{"formula": "GdIr2Ga2", "sg": "I4/mmm", "xc": "r2SCAN meta-GGA", "vt (polycrystal) [km s⁻¹]": 2.175, "elastic-constant Debye temperature TD [K]": 277.2}
{"formula": "Sr3Ti2ZrO9", "sg": "P-3m1", "xc": "MACE-MPA-0 (machine-learned potential)", "lowest zone-centre optic mode frequency (negative when imaginary) [1/cm]": -81.27}
{"formula": "CuAlSnSe4", "sg": "I-4", "case": "-2% biaxial strain parallel to (001)", "xc": "HSE06 hybrid DFT", "unit-cell edge length a [Å]": 5.547, "lattice parameter c [Å]": 11.31, "density [g/cm³]": 5.009, "nearest-neighbor distance averaged over all atoms [Å]": 2.428, "shortest center-to-vertex distance in the Al coordination polyhedron [Å]": 2.400, "longest center-to-vertex distance in the Al coordination polyhedron [Å]": 2.400}
{"formula": "Cs2Rb2TeHI", "sg": "Imm2", "xc": "PBEsol+D3(BJ)", "effective mass of electrons [m_0]": 0.44}
{"formula": "VRh", "sg": "P2/m", "measured": "VRh (P4/mmm): volume = 13.58 Å³/atom (diffraction)", "xc": "optB88-vdW", "atomic volume [Å3/atom]": 13.6}
{"formula": "Sr4AsBiO", "sg": "I4mm", "xc": "DFT (PBEsol)", "effective mass of electrons [m_0]": 0.22}
{"formula": "CdPb3S3Se", "sg": "R3m", "xc": "HSE06 hybrid DFT", "atomic volume [Å3/atom]": 25.5}
{"formula": "Mg3AlGaSe6", "sg": "R3m", "case": "+3% [1-100] uniaxial strain, lateral dimensions fixed", "xc": "HISS+SOC", "computed band gap [eV]": 0.59}
{"formula": "HfCoAl5", "sg": "P4/mmm", "xc": "r2SCAN meta-GGA", "atomic volume [Å3/atom]": 15.8}
{"formula": "LiRu2Si", "sg": "Fm-3m", "case": "on the lattice of LiCo2Si", "xc": "HISS", "electronic DOS in a window of about ±0.2 eV centered on the Fermi energy [states/eV per atom]": 0.586, "⟨vF⟩ [10⁵ m/s]": 7.832}
{"formula": "HfSnPtSe6", "sg": "R3", "case": "+1.2% biaxial strain in the (0001) plane", "xc": "PET-OMat-S+D3(BJ) (machine-learned potential)", "strain energy [meV/atom]": 2.276, "⟨σ∥⟩ (tension positive) [GPa]": 1.260}
{"formula": "β-Si3N4", "sg": "P63/m", "case": "+1.12% shear strain between [0001] and [1-100]", "measured": "unstrained Si3N4 (c (cubic), Fd-3m): band gap = 4.8 eV", "xc": "DD-RSH-CAM", "computed smallest valence-to-conduction band gap at the same k-point [eV]": 7.231}
{"formula": "Bi2InTe3SeCl", "sg": "Cm", "xc": "rev-vdW-DF2", "computed band gap [eV]": 0.59}
{"formula": "CuPd2In3", "sg": "P-3m1", "xc": "DFT (PBEsol)", "atomic volume [Å3/atom]": 16.9}
{"formula": "tungsten ditelluride (WTe2)", "sg": "R3m", "case": "+1.5% biaxial strain parallel to (0001)", "xc": "HSE06 hybrid DFT", "computed smallest valence-to-conduction band gap at the same k-point [eV]": 1.269}
{"formula": "Mn2CoRu3Sn2", "sg": "Fmmm", "xc": "r2SCAN meta-GGA", "computed band gap [eV]": 0.00}
{"formula": "ordered Mg0.5Cd0.5SnP2", "sg": "I-4", "xc": "HSE06 hybrid DFT", "computed band gap [eV]": 1.71}
{"formula": "ordered Ba0.5Sr0.5Cl2", "sg": "R-3m", "xc": "HSE12", "atomic volume [Å3/atom]": 30.7}
{"formula": "In3P2As", "sg": "Imm2", "xc": "HSE06 hybrid DFT", "computed smallest valence-to-conduction band gap at the same k-point [eV]": 0.996, "harmonic average of the effective mass of holes over crystal directions [m_0]": 0.140}
{"formula": "aluminum tantalate (AlTaO4)", "sg": "Cmmm", "xc": "HISS", "computed smallest valence-to-conduction band gap at the same k-point [eV]": 4.412}
{"formula": "K2LiAlH6", "sg": "Fm-3m", "xc": "PET-OMat-S (machine-learned potential)", "atomic volume [Å3/atom]": 12.0}
{"formula": "Cd2Mn5Te7", "sg": "R3m", "xc": "HSE06 hybrid DFT", "remark": "not the ground state", "computed band gap [eV]": 1.68}
{"formula": "ZrGe2N4", "sg": "R3m", "xc": "DFT (PBEsol)", "lowest zone-centre optic mode frequency (negative when imaginary) [1/cm]": 88.39}
{"formula": "CsAg2F3", "sg": "Immm", "xc": "HSE06 hybrid DFT", "atomic volume [Å3/atom]": 19.9}